With AM05, we obtain for the (110) surface of RuIrGeSi [P4mm] (6.2 Å film) a work function of 4.9 eV.
With PBEsol, we obtain for neutral iron on the phosphorus site in Li$_2$Fe$_2$PAs [Cmm2] (biaxial ε$_∥$ = +1% on (110), 24 atoms/cell) a density of states within about 0.4 eV of the Fermi level of 0.602 states/eV per atom, a spin polarisation near the Fermi level of -25.80 %, a net spin moment of the cell of 8.542 μB and a largest spin moment on one atom of 2.600 μB.
Calculations on the (11-20) surface of GaAlBAs3 [P3m1] (5.8 Å film) with PBE yield a surface energy of 0.4 J/m².
Calculations on a (11$\bar{2}$0) slab of ordered Ge$_{0.25}$Si$_{0.75}$ [P3m1] (7.7 Å layer with hydrogen surface passivation) with HSE06 yield a calculated band gap of 2.3 eV.
Calculations on a sheet of 3R-MoSe2 [R3m] (3 layers) with HSE06@PBE (remark: doubtful) yield an electron affinity of 3.7 eV.
With HSE06@PBE, we obtain for a (0001) slab of β-silicon nitride [P6$_3$/m] (4.4 Å thin film) a calculated band gap of 2.7 eV. When bulk Si3N4 (amorphous) is measured, the band gap is 5.0 eV (298 K).
Calculations on an atomically thin sheet of skippenite (Bi$_2$Se$_2$Te) (number of layers: 1) with PBE0@PBE yield a calculated smallest direct gap of 2.515 eV. In experiments on bulk Bi2Se2Te (alloy, R-3m), the band gap is 0.25 eV (ARPES at 10-80 K).
With HSE06, we obtain for a (111) slab of cubic silver oxide (8.1 Å thin film) an electron affinity of 4.2 eV.
Calculations on MgPbSSe [R3m] with PBE yield a formation energy of -0.9 eV per atom.
Calculations on nitrogen replacing oxygen (site 3 of 6) in TaNbO$_5$ [Pmm2] (x_N = 10%) with RPBE yield a net spin moment of the cell of 1 μB and a largest spin moment on one atom of 0.690 μB.
With PBE, we obtain for a (110) slab of TaRuCoAl [P4mm] (4.4 Å thin film) (remark: doubtful) a density of states within about 0.2 eV of the Fermi level of 0.908 states/eV per atom.
With PBEsol, we obtain for a neutral Sb interstitial in KCdSb [P4/nmm] (48-atom cell) (remark: doubtful: a reported test of magnetic order or of stability may not show what is said of it) a largest shift of a host atom of 1.344 Å.
With PBEsol, we obtain for neutral carbon on the silicon site (site 7 of 7) in CSi$_7$ [P1] (biaxial ε$_∥$ = -0.75%, (001) plane in the ordered lattice's basis, cell size 32 atoms) a mean outward shift of the defect site's first shell of neighbours of -0.319 Å and a largest shift of a host atom of 0.356 Å.
Calculations on the (110) surface of β-Sn [I41/amd] (10.3 Å film) with PBE yield a work function of 4.2 eV. In the lab, Sn (I41/amd) shows a work function of 4.42 eV.
With PBEsol, we obtain for Ba4Cl5F3 [Pm] a mean distance from F to its 3 nearest neighbours of 2.669 Å and a mean distance from Cl to its 3 nearest neighbours of 3.084 Å.
With vdW-DF-C09, we obtain for Si$_5$C$_3$ [Cm] (remark: doubtful: it includes the strain energy of another functional's geometry) a formation energy of 0.3 eV per atom.
Calculations on a (010) slab of GeSi$_5$ [Imm2] (17.4 Å layer with hydrogen surface passivation) with LDA yield an electron affinity of 3.9 eV.
Calculations on Ca$_2$Pd$_2$Ge [Fdd2] with PBE yield a density of states within about 0.2 eV of the Fermi level of 0.322 states/eV per atom.
With PBEsol, we obtain for CuNi2O4 [Fd-3m] (remark: doubtful: it includes the strain energy of another functional's geometry) a formation energy of -0.9 eV per atom.
Calculations on Pb3C2Ge [C2221] with r²SCAN (remark: doubtful: it includes the strain energy of another functional's geometry) yield a formation energy of 1.1 eV per atom.
With PBE+D3(BJ), we obtain for phosphorus replacing selenium (site 2 of 4) in TaW$_3$Se$_8$ [P$\bar{6}$m2] (x_P = 12.5%) (remark: doubtful) a density of states within about 0.4 eV of the Fermi level of 0.381 states/eV per atom.
With PBE, we obtain for the (010) surface of W3Ge2Si4 [C2/m] (4.6 Å film) a surface energy of 2.0 J/m².
With PBE, we obtain for TaNb3P4 [C2] a formation energy of -1.0 eV per atom.
With PBEsol, we obtain for MgZnSi$_2$O$_6$ [Cm] a volume of 10 Å³ per atom.
With r²SCAN, we obtain for a (100) slab of Cd$_2$Sn$_3$O$_8$ [C2/m] (10.6 Å thin film) a mean distance to the nearest neighbour of 2.074 Å, a distance between the film's outermost nuclei of 8.395 Å and a shortest distance between two atoms of 2.039 Å.
With LDA, we obtain for a (11$\bar{2}$0) slab of trigonal yttrium oxysulfide (3.8 Å thin film) (remark: doubtful: it includes the strain energy of another functional's geometry) a surface energy of 1.3 J/m².
With PBE0@PBE, we obtain for a (110) slab of chalcopyrite magnesium silicon nitride (4.9 Å thin film) a calculated smallest direct gap of 4.229 eV. When MgSiN2 (Pna21) is measured, the smallest direct gap is 6.35 eV (film, optical transmittance).
Calculations on a (0001) slab of alpha-quartz germanium dioxide [P3$_2$21] (7.6 Å thin film) with HSE06 yield an ionization energy of 9.5 eV.
With LDA, we obtain for iron replacing molybdenum in WMoS$_2$Se$_2$ [P$\bar{6}$m2] (x_Fe = 25%) a net spin moment of the cell of 2.008 μB and a largest spin moment on one atom of 1.758 μB.
With PET-MAD-S 1.6 (machine-learned potential), we obtain for a (11$\bar{2}$0) slab of ordered Al$_{0.5}$Ga$_{0.5}$As [P3m1] (12.0 Å thin film) a surface energy of 0.7 J/m².
Calculations on Rb$_2$SnBr$_3$Cl$_3$ [Fmm2] with PET-OMat-S (machine-learned potential) (remark: doubtful: the cell and its end members may not have kept one structure) yield an energy of mixing from Rb2SnCl6 and Rb2SnBr6 in the Fm-3m structure of 3.532 meV/atom.
With SevenNet-l3i5 (machine-learned potential), we obtain for WC-type NbN [P-6m2] a volume of 11 Å³ per atom. In experiments on it, the volume is 10.44 Å³/atom (diffraction).